Calculations on ZnK₄P₂ in R3̄m, no. 166 with r2SCAN meta-GGA yield a V/N of 34.1 Å^3/atom. In the lab, it shows a volume of 34.53 Å³/atom (diffraction).

Calculations on Ni₃GeSi₅ in Imm2, no. 44 with r2SCAN meta-GGA yield a V/N of 13.4 Å^3/atom.

With r2SCAN+rVV10, we obtain for NbO2Cl in P21/m a V/N of 18.2 Å^3/atom.

Calculations on PdLi₂Cl₆ in C2/m, no. 12 with r2SCAN+rVV10 yield a V/N of 20.8 Å^3/atom.

With DFT (PBEsol), we obtain for Li₂SiO₃ in C222₁, no. 20 a V/N of 9.7 Å^3/atom. Measurements on Li2SiO3 (Cmc21) find a volume of 9.83 Å³/atom (298 K, diffraction).

With r2SCAN meta-GGA, we obtain for rhombohedral AlBiO₃ a V/N of 11.1 Å^3/atom.

With r2SCAN+rVV10, we obtain for PbTlPd in F4̄3m, no. 216 a V/N of 24.3 Å^3/atom.

With r2SCAN meta-GGA, we obtain for Al₆Th₃H in P3m1, no. 156 a V/N of 21.0 Å^3/atom.

Calculations on MnBrCl in Pmm2, no. 25 with r2SCAN+rVV10 yield a V/N of 27.8 Å^3/atom.

With r2SCAN meta-GGA, we obtain for Zr4In5N3 in P-3m1 a V/N of 18.4 Å^3/atom.

With r2SCAN meta-GGA, we obtain for LiSi₂BO₆ in C2, no. 5 a V/N of 10.6 Å^3/atom. When LiSi2BO6 (P21) is measured, the volume is 11.12 Å³/atom (diffraction).

With r2SCAN+rVV10, we obtain for KNa3Th2P4 in P-3m1 a V/N of 26.2 Å^3/atom.